First-principles data

| formula | space group | case | experimental value | functional | remark | result |
|---|---|---|---|---|---|---|
| MnBeGeSiAs4 | I-4 | - | - | GGA-PBEsol | - | density of states within about 0.2 eV of the Fermi level 0.174 states/eV per atom; spin polarisation near the Fermi level -3.70 %; largest spin moment on one atom 3.862 μB |
| HfTaMg2 | P4/mmm | - | - | HSE | doubtful: it includes the strain energy of another functional's geometry | energy of formation 0.4 eV/atom |
| MnRhPtAl | F-43m | - | - | MACE-MPA-0 (machine-learned potential) | doubtful: the cell is unstable against strain in DFT | shear modulus (Hill average) 35.40 GPa; Young's modulus (Hill average) 100.3 GPa; elastic constant C11 205.5 GPa; elastic constant C12 196.9 GPa; elastic constant C44 98.37 GPa; Poisson's ratio (Hill average) 0.416 |
| Nb2Pt | I4/mcm | at p = 6 GPa | - | r²SCAN | - | lowest optical phonon at the zone centre (negative if imaginary) 89.37 cm⁻¹ |
| LaYGa2 | Amm2 | - | - | DFT-LDA | - | energy of formation -0.6 eV/atom |
| NbRu2Pt | P4/mmm | applied [100]–[001] shear of +2.25% | - | WC | - | density of states within about 0.2 eV of the Fermi level 0.774 states/eV per atom; mean Fermi velocity 4.587 10⁵ m/s; energy relative to the unstrained cell 5.117 meV/atom; shear stress 4.974 GPa |
| Zr3ON | R32 | - | - | DFT-LDA | doubtful: it includes the strain energy of another functional's geometry | energy of formation -2.3 eV/atom |
| CuCd2InSe4 | Cm | +2% biaxial strain in the (010) plane, other dimensions held | - | r²SCAN | - | energy relative to the unstrained cell 7.854 meV/atom; mean in-plane stress, positive in tension 2.246 GPa |
| Ca2SbAu | I4/mmm | - | - | HSE | - | highest zone-centre vibration of the computed cell 196.0 cm⁻¹ |
| Ti3Mo2Pt | P4/mmm | - | - | GGA-PBEsol | - | lowest optical phonon at the zone centre (negative if imaginary) 69.50 cm⁻¹ |
| V2MoAl | Ama2 | - | - | r²SCAN | - | density of states within about 0.2 eV of the Fermi level 1.162 states/eV per atom |
| TiTa4 | R-3m | -2.4% equibiaxial strain in (0001) | - | GGA-PBEsol | - | volume 17 Å³/atom |
| rhombohedral Ni3C | - | +1% uniaxial strain parallel to [11-20] | - | r²SCAN+rVV10 | - | density of states within about 0.2 eV of the Fermi level 0.620 states/eV per atom; energy relative to the unstrained cell 0.451 meV/atom; uniaxial stress, positive in tension 1.630 GPa |
| Ti2Bi5S12 | C2/m | - | - | HSE | - | density of states within about 0.4 eV of the Fermi level 0.373 states/eV per atom |
| Al5P3BiSb | R3m | applied [1-100]–[0001] shear of +1.8% | - | HISS | doubtful | calculated smallest direct gap 0.906 eV |
| Ca2Rh3As | R-3m | -0.5% equibiaxial strain in (0001) | - | HSE | - | density of states within about 0.2 eV of the Fermi level 0.368 states/eV per atom; energy relative to the unstrained cell 0.517 meV/atom; mean in-plane stress, positive in tension -1.101 GPa |
| FeIrRhGe | F-43m | - | - | DFT-LDA | - | net moment 0.9 μB/atom |
| InAl2P2As | I-4m2 | - | - | GGA-PBEsol | - | transverse speed of sound in a polycrystal 3.234 km/s; elastic Debye temperature 378.5 K |
| hcp Ag | P63/mmc | - | - | r²SCAN | - | density of states within about 0.2 eV of the Fermi level 0.267 states/eV per atom; mean Fermi velocity 14.30 10⁵ m/s |
| In4S5Te | C2/m | - | - | PET-OMAD-S (machine-learned potential) | - | shear modulus (Hill average) 21.27 GPa; Young's modulus (Hill average) 55.08 GPa; Poisson's ratio (Hill average) 0.295; longitudinal speed of sound in a polycrystal 3.769 km/s; transverse speed of sound in a polycrystal 2.034 km/s; elastic Debye temperature 233.9 K |
| rhombohedral Al4C3 | - | -1.5% uniaxial strain parallel to [1-100] | unstrained Al4C3 (R-3m): volume = 11.42 Å³/atom (diffraction) | optB88-vdW | - | volume 12 Å³/atom |
| Hf2ZrS4Se2 | Cm | - | - | r²SCAN+rVV10 | doubtful: it includes the strain energy of another functional's geometry | energy of formation -1.8 eV/atom |
| ZrVB4 | Immm | - | - | GGA-PBEsol | - | energy of formation -0.8 eV/atom |
| CdZnAl2In2O8 | Cm | - | - | GGA-PBEsol | - | volume 12 Å³/atom |